Formula	Space group	measured	Theory	Remark	Result
Cu3Al	Pmmn	Cu3Al (phase not stated): formation enthalpy = -16.8 kcal/mol (298 K)	the RPA on formation and cohesion (on r²SCAN's orbitals)	-	RPA energy of formation ΔEf -0.18 eV per atom; RPA cohesive energy 3.42 eV per atom
InZn₃La	I4mm	-	the RPA on formation and cohesion (on r²SCAN's orbitals)	-	RPA energy of formation ΔEf -0.37 eV per atom
C16 Al₂Cu	-	formation enthalpy = -40.2 kJ/mol, or -0.139 eV/atom (θ)	the RPA on formation and cohesion (on r²SCAN's orbitals)	-	RPA energy of formation ΔEf -0.15 eV per atom; RPA cohesive energy 3.38 eV per atom
Co₂LiGe	Fm3̄m	-	the RPA on formation and cohesion (on r²SCAN's orbitals)	from ferromagnetic hcp Co	RPA energy of formation ΔEf -0.14 eV per atom
MgLa₃O	Pm3̄m	-	the RPA on formation and cohesion (on r²SCAN's orbitals)	-	RPA energy of formation ΔEf -1.26 eV per atom
YNiAl	P-62m	-	the RPA on formation and cohesion (on r²SCAN's orbitals)	-	RPA energy of formation ΔEf -0.62 eV per atom; RPA cohesive energy 4.54 eV per atom
AlLa₃Se₆	Cmc2₁	-	the RPA on formation and cohesion (on r²SCAN's orbitals)	-	RPA energy of formation ΔEf -1.93 eV per atom
NiIrO4	Cmmm	-	the RPA on formation and cohesion (on r²SCAN's orbitals)	-	RPA energy of formation ΔEf -0.79 eV per atom; RPA cohesive energy 4.34 eV per atom
Ir₅Mn₃	Cmmm	-	the RPA on formation and cohesion (on r²SCAN's orbitals)	from α-Mn	RPA energy of formation ΔEf -0.31 eV per atom
FeAsSe	P21/c	-	the RPA on formation and cohesion (on r²SCAN's orbitals)	from grey As	RPA energy of formation ΔEf -0.36 eV per atom
Ti3Rh5	Pbam	-	the RPA on formation and cohesion (on r²SCAN's orbitals)	from hcp Ti	RPA energy of formation ΔEf -0.78 eV per atom
β-Nb₂N	-	formation enthalpy = -255.6 kJ/mol, or -0.8832 eV/atom (298.15 K, combustion bomb calorimetry)	the RPA on formation and cohesion (on r²SCAN's orbitals)	-	RPA energy of formation ΔEf -0.98 eV per atom; RPA cohesive energy 7.22 eV per atom
Au₂Pd₅Ta	I4/mmm	-	the RPA on formation and cohesion (on r²SCAN's orbitals)	-	RPA energy of formation ΔEf -0.34 eV per atom; RPA cohesive energy 4.40 eV per atom
MgNi2Sb	Fm-3m	-	the RPA on formation and cohesion (on r²SCAN's orbitals)	-	RPA energy of formation ΔEf -0.26 eV per atom; RPA cohesive energy 3.41 eV per atom
TaGe	P213	-	the RPA on formation and cohesion (on r²SCAN's orbitals)	-	RPA energy of formation ΔEf -0.35 eV per atom; RPA cohesive energy 6.32 eV per atom
HgAg₂GeSeS₃	Cm	-	the RPA on formation and cohesion (on r²SCAN's orbitals)	-	RPA energy of formation ΔEf -0.26 eV per atom; RPA cohesive energy 2.80 eV per atom